Task: estimate the r²SCAN result for hexagonal NaF (P6₃/mmc, no. 194).
Answer: atomic volume 12.2 Å^3/atom
As measured, NaF (Fm-3m) has a volume of 12.49 Å³/atom (341 K, diffraction).

Task: estimate the r2SCAN+rVV10 result for orthorhombic Li₆AlSb₃ (Imm2, no. 44).
Answer: atomic volume 20.6 Å^3/atom

Q: What does r²SCAN give for RuIrF6 (R-3)?
A: The elastic shear modulus is 31 GPa and the modulus of elasticity in tension is 79 GPa.

Q: What does r2SCAN+rVV10 give for monoclinic NaAgHgO₂ (Cc, no. 9)?
A: The E_form is -0.71 eV per atom.

Task: estimate the r2SCAN+rVV10 result for hexagonal LaBi₆Se₉Br₃ (P6̄, no. 174) (without spin polarization).
Answer: atomic volume 28.5 Å^3/atom

Q: What does PBE0 give for orthorhombic Cs₂InCl₅ (Cmcm, no. 63)?
A: The bandgap calculated with the PBE0 hybrid functional is 4.99 eV.

Q: What does r2SCAN+U+rVV10 give for monoclinic VBr₃ (C2/c, no. 15)?
A: The atomic volume is 28.3 Å^3/atom.

Task: estimate the r2SCAN+U result for trigonal NaNiMoF₆ (P3̄1c, no. 163).
Answer: density ρ 4.07 g/cm^3 and energy relative to competing phases 15 meV atom⁻¹

Task: estimate the HSE06 result for tetragonal CuGaBr₄ (P4̄2c, no. 112).
Answer: atomic volume 31.6 Å^3/atom

Task: estimate the HSE06 result for rhombohedral LiTaN₂ (R3̄m, no. 166).
Answer: calculated bandgap energy 2.09 eV

Task: estimate the PBE result for orthorhombic SrCaPb (Pnma, no. 62).
Answer: net magnetic moment μ 0.00 μ_B/atom

Task: estimate the r2SCAN+rVV10 result for trigonal Ti(SeO₃)₂ (P3̄, no. 147).
Answer: elastic shear modulus 27 GPa and modulus of elasticity in tension 62 GPa

Task: estimate the r²SCAN result for Lu3Os8B6 (Fmmm).
Answer: atomic volume 13.2 Å^3/atom

Q: What does r²SCAN give for tetragonal BaNi₂O₂ (I4₁/amd, no. 141)?
A: The current spin polarization P (maximized over direction) is 0.0 %, the largest altermagnetic splitting between spin-up and spin-down bands is 0.00 eV, the average AM spin splitting is 0.000 eV and the energy of the lowest non-altermagnetic order relative to the lowest altermagnetic order is -103.8 meV per magnetic atom.

Q: What does r²SCAN give for GdBe4B (P6/mmm)?
A: The E_form is -0.05 eV per atom.

Task: estimate the r2SCAN+U result for BaSrVO4 (Cmcm).
Answer: density ρ 5.63 g/cm^3 and energy relative to competing phases 33 meV atom⁻¹